{"formula": "B1 RbF", "measured": "C44 9.5 GPa (rock-salt)", "xc": "r2SCAN0", "elastic tensor component C33 [GPa]": 66.4, "elastic tensor component C44 [GPa]": 9.6, "elastic tensor component C66 [GPa]": 9.6}
{"formula": "MgAgAs-type ErPdSb", "xc": "B3LYP", "elastic tensor component C33 [GPa]": 134, "elastic tensor component C44 [GPa]": 49.2, "elastic tensor component C66 [GPa]": 49.2}
{"formula": "rock-salt LiBr", "sg": "Fm-3m, #225", "measured": "C44 19.1 GPa (rock salt, single crystal)", "xc": "HSEsol", "elastic tensor component C33 [GPa]": 51.8, "elastic tensor component C44 [GPa]": 21.0, "elastic tensor component C66 [GPa]": 21.0}
{"formula": "tetragonal TlInSe2", "sg": "I4/mcm", "measured": "C33 83.54 GPa (single crystal, ultrasonic pulse-echo overlap), C44 11.88 GPa (single crystal, ultrasonic pulse-echo overlap), C66 11.24 GPa (single crystal, ultrasonic pulse-echo overlap)", "xc": "vdW-DF3-opt2", "elastic tensor component C33 [GPa]": 76.4, "elastic tensor component C44 [GPa]": 13.3, "elastic tensor component C66 [GPa]": 12.3}
{"formula": "cubic BaB6", "sg": "Pm-3m, #221", "xc": "optB86b-vdW", "elastic tensor component C33 [GPa]": 391, "elastic tensor component C44 [GPa]": 107, "elastic tensor component C66 [GPa]": 107}
{"formula": "gamma'-MoC", "sg": "P6_3/mmc, #194", "xc": "r2SCANh", "elastic tensor component C33 [GPa]": 535, "elastic tensor component C44 [GPa]": 137, "elastic tensor component C66 [GPa]": 203}
{"formula": "hexagonal Cs2W3O9(TeO3)", "sg": "P6_3, #173", "xc": "r2SCAN0", "elastic tensor component C33 [GPa]": 51.7, "elastic tensor component C44 [GPa]": 20.2, "elastic tensor component C66 [GPa]": 47.1}
{"formula": "rock-salt EuS", "measured": "C44 27.3 GPa (cubic, 77 K)", "xc": "HSEsol", "elastic tensor component C33 [GPa]": 136, "elastic tensor component C44 [GPa]": 28.9, "elastic tensor component C66 [GPa]": 28.9}
{"formula": "cubic C", "sg": "Fd-3m, #227", "measured": "C44 577.4 GPa (diamond, single crystal, Brillouin scattering)", "xc": "DFT-LDA", "elastic tensor component C33 [GPa]": 1105, "elastic tensor component C44 [GPa]": 594, "elastic tensor component C66 [GPa]": 594}
{"formula": "skutterudite CeOs4P12", "xc": "rVV10", "elastic tensor component C33 [GPa]": 318, "elastic tensor component C44 [GPa]": 113, "elastic tensor component C66 [GPa]": 113}
{"formula": "half-Heusler HfNiSn", "sg": "F-43m", "xc": "HSE06+D3", "elastic tensor component C33 [GPa]": 293, "elastic tensor component C44 [GPa]": 90.6, "elastic tensor component C66 [GPa]": 90.6}
{"formula": "NaCl-type TbN", "xc": "rVV10", "elastic tensor component C33 [GPa]": 325, "elastic tensor component C44 [GPa]": 116, "elastic tensor component C66 [GPa]": 116}